Q: What does DFT-LDA give for Ge_Sb in GaAlAsSb (P3m1, No. 156) ((0001) biaxial strain ε∥ = -2% (ordered-cell indexing), 1 of 9 sublattice sites)?
A: The a is 4.034 angstrom, the c is 6.866 angstrom, the mean distance between the dopant and its 4 nearest neighbours is 2.398 angstrom and the ΔV_atom/V_atom is -0.173 %.

Task: estimate the GGA-PBEsol result for a neutral Cu vacancy in Cu2Mn2AsSb (P4mm) (24-atom cell) (remark: not the ground state).
Answer: density of states within about 0.4 eV of the Fermi energy 0.603 states/eV per atom, spin polarisation near the Fermi level -25.80 %, net spin magnetisation per cell 28.48 Bohr magnetons and maximum local spin moment 3.524 Bohr magnetons

Q: What does GGA-PBE give for HfZr2N3(001) surface (I4/mmm, No. 139) (6.9 Å thick film)?
A: The density of states within about 0.2 eV of the Fermi energy is 0.360 states/eV per atom.

Q: What does PET-MAD-S 1.6+D3(BJ) (machine-learned potential) give for PbSiC2 (P3m1, No. 156)?
A: The volume is 14.1 Å^3/atom.

Q: What does PET-MAD-S 1.6 (machine-learned potential) give for Y2CoAgSb2(11-20) surface (R3m, No. 160) (6.8 Å thick film)?
A: The surface energy per unit area is 1.11 J/m^2.

Task: estimate the GGA-PBEsol result for v_Ge^{×} (site 2 of 13) in Ge13Si (R3m, No. 160) (42-atom supercell).
Answer: computed E_gap (HOMO-LUMO) 0.000 eV

Task: estimate the GGA-PBEsol result for Mo_V in TaVC (P-3m1, No. 164) (1 out of 8).
Answer: density of states within about 0.4 eV of the Fermi energy 0.448 states/eV per atom

Task: estimate the r²SCAN result for WMoN2(100) surface (Imm2, No. 44) (4.3 Å thick film) (remark: doubtful: it includes the strain energy of another functional's geometry).
Answer: surface energy per unit area 2.18 J/m^2

Task: estimate the GGA-PBE result for a sheet of In2AlSe3.
Answer: valence band maximum below the vacuum level 5.93 eV

Task: estimate the DFT-LDA result for the (100) surface of theta-Al2O3 (C2/m) (5.8 Å film).
Answer: computed electronic band gap 4.14 eV
When bulk Al2O3 (θ, C2/m) is measured, the band gap is 7.4 eV.

Task: estimate the GGA-PBE result for the (100) surface of TaNbN2 (Imm2) (5.8 Å film) (remark: doubtful: it includes the strain energy of another functional's geometry).
Answer: surface energy per unit area 3.16 J/m^2

Task: estimate the GGA-PBE result for Hg_i^{×} in Hg4SeTe3 (R3m, No. 160) (32-atom supercell, elemental reference states).
Answer: formation energy 1.06 eV

Task: estimate the AM05 result for In6P4SbAs (C222).
Answer: computed E_gap (HOMO-LUMO) 0.044 eV

Q: What does GGA-PBE give for a (010) film of zirconium(IV) oxide (ZrO2) (thickness ≈ 8 Å)?
A: The valence band maximum below the vacuum level is 3.70 eV.

Q: What does GGA-PBE give for Co substituting for Ru in Ru (Fm-3m) (1 in 27)?
A: The a is 3.800 angstrom, the mean distance between the dopant and its 12 nearest neighbours is 2.676 angstrom and the ΔV_atom/V_atom is -0.798 %.

Q: What does MACE-MPA-0 (machine-learned potential) give for thortveitite-type cadmium diarsenate(110) surface (C2/m, No. 12) (11.1 Å thick film)?
A: The surface energy per unit area is 0.35 J/m^2.

Q: What does r²SCAN give for C_N (site 3 of 3) in Hf3Zr2N5 (Immm, No. 71) (C doping level: 10%)?
A: The density of states within about 0.4 eV of the Fermi energy is 0.286 states/eV per atom.

Q: What does revTPSS give for wurtzite aluminium nitride(10-10) surface (10.8 Å thick film)?
A: The CBM depth below vacuum is 2.85 eV.
As measured, AlN (P63mc) has an electron affinity of 1.9 eV.

Task: estimate the GGA-PBE result for HfTiSi4(110) surface (F222, No. 22) (4.3 Å thick film).
Answer: density of states within about 0.2 eV of the Fermi energy 0.502 states/eV per atom

Q: What does r²SCAN+rVV10 give for boron nitride (BN) (P-6m2, No. 187)?
A: The stiffness matrix element C44 is 7.21 GPa and the Voigt-Reuss-Hill Poisson ratio ν_VRH is 0.219.
When BN (F-43m) is measured, the Poisson's ratio is 0.12 (single crystal, dense-aggregate value from single-crystal elastic constants).

Q: What does r²SCAN+D3(BJ) give for a sheet of SbGaSe2Te (Cm, No. 8) (2-layer stack)?
A: The mean nearest-neighbour distance is 2.700 angstrom, the thickness excluding van der Waals radii is 16.17 angstrom and the average layer spacing d_avg is 9.618 angstrom.

Task: estimate the GGA-PBEsol result for CoNiSi2(110) surface (Pmm2, No. 25) (8.6 Å thick film).
Answer: surface energy per unit area 1.50 J/m^2

Task: estimate the PET-OMat-S (machine-learned potential) result for C_Zr^{×} in ZrSiC2 (R3m, No. 160) ((0001) biaxial strain ε = +3.6% (indexed on the ordered crystal's axes), 28 atoms per cell, elemental reference states).
Answer: formation energy 3.42 eV

Task: estimate the GGA-PBEsol result for Ti3NbAl2C2 (P3m1, No. 156).
Answer: density of states within about 0.2 eV of the Fermi energy 0.349 states/eV per atom

Q: What does SevenNet-0 (machine-learned potential) give for Al2CTe(11-20) surface (R3m, No. 160) (7.3 Å thick film)?
A: The surface energy per unit area is 0.44 J/m^2.

Task: estimate the GGA-PBE result for BiSb3Se2Te4(010) surface (Cm, No. 8) (6.3 Å thick film).
Answer: mean nearest-neighbour distance 2.760 angstrom, film thickness (nucleus to nucleus) 7.761 angstrom and shortest interatomic contact 2.484 angstrom

Task: estimate the Stillinger-Weber (force field) result for CdHgS2(11-20) surface (R3m, No. 160) (8.3 Å thick film).
Answer: surface energy per unit area 0.79 J/m^2

Task: estimate the PBE0@PBE result for Sr2HfO4(010) surface (Pbam, No. 55) (15.5 Å thick film).
Answer: computed lowest direct band-gap energy E_dir 5.017 eV

Task: estimate the GGA-PBEsol result for In4Ga4As7Sb (Amm2, No. 38).
Answer: a 4.200 angstrom, b lattice parameter 8.387 angstrom and c 23.77 angstrom

Q: What does revPBE give for Cu substituting for Co in RuCoPtNi (P4mm) (25% Cu)?
A: The spin polarisation near the Fermi level is -9.95 %.

Task: estimate the r²SCAN result for ilmenite-type potassium metaantimonate (remark: doubtful: it includes the strain energy of another functional's geometry).
Answer: heat of formation -1.77 eV atom⁻¹

Q: What does GGA-PBEsol give for Mg_Au in bcc gold (1 out of 32)?
A: The a is 3.240 angstrom, the mean distance between the dopant and its 8 nearest neighbours is 2.792 angstrom and the ΔV_atom/V_atom is -0.087 %.